[GW (G0W0@r²SCAN)] Ti4PtS10 [C2/m], on the lattice of Sn4PtS10: computed lowest direct band-gap energy E_dir = 1.471 eV
[r2SCAN meta-GGA] CuC₂N₃ [Cmcm], strained +3.6% in shear between [001] and [100]: computed lowest direct band-gap energy E_dir = 2.429 eV
[DSH] ordered Cd₀.₆Zn₀.₄Te [Cm]: computed lowest direct band-gap energy E_dir = 1.904 eV [experimental value: Cd0.6Zn0.4Te (alloy, F-43m): band gap = 1.84 eV (film, 4.5 K, exciton photoluminescence plus binding energy)]
[DFT (PBEsol)] KAu₂AsO₄ [I222]: computed lowest direct band-gap energy E_dir = 1.111 eV
[r²SCANh] Hg₃ZnS₂Se₂ [Cmm2]: computed lowest direct band-gap energy E_dir = 0.613 eV
[r2SCAN meta-GGA] stillwellite-type SrBPO₅: computed lowest direct band-gap energy E_dir = 6.296 eV
[GW (G0W0@HSE06)] ordered InP₀.₈₇₅Sb₀.₁₂₅ [P-4m2], lattice fixed to that of In₈As₇Sb: computed lowest direct band-gap energy E_dir = 0.527 eV
[PBEsol+U] HfSiGe₂O₈ [C2/m]: computed lowest direct band-gap energy E_dir = 2.221 eV
[rVV10] C5BCl2MnO5 [Fdd2], at 3 GPa: computed lowest direct band-gap energy E_dir = 3.434 eV
[HSE06 hybrid DFT] ZnAl2O4 spinel [Fd-3m]: computed lowest direct band-gap energy E_dir = 5.937 eV, median optical transition energy = 13.92 eV
[HSEsol] In₄GaP₄Sb [Imm2]: computed lowest direct band-gap energy E_dir = 0.670 eV
[HSE06 hybrid DFT] Ag2Mo2O7 [P-1], -2% biaxial strain in the (100) plane: computed lowest direct band-gap energy E_dir = 3.436 eV, energy difference ΔE with respect to the unstrained lattice = 1.711 meV/atom, direction-averaged in-plane stress σip (positive for tension) = -1.057 GPa [experimental value: unstrained Ag2Mo2O7 (P-1): smallest direct gap = 2.71 eV (diffuse reflectance)]
[DFT-LDA] Sn₂H₂Cl₄ [P2₁/c]: computed lowest direct band-gap energy E_dir = 2.591 eV
[DD-RSH-CAM] coesite (SiO₂) [C2/c]: computed lowest direct band-gap energy E_dir = 10.64 eV, median optical transition energy = 18.62 eV [experimental value: SiO2 (P42/mnm): optical gap = 8.75 eV (single crystal, 290 K, optical absorption threshold)]
[r2SCAN meta-GGA] NaGaTe2 [P-4m2], -1% biaxial strain in the (001) plane: computed lowest direct band-gap energy E_dir = 0.826 eV
[evGW0@r²SCAN] Ag₃AuHg₂O₈ [P-1]: computed lowest direct band-gap energy E_dir = 1.888 eV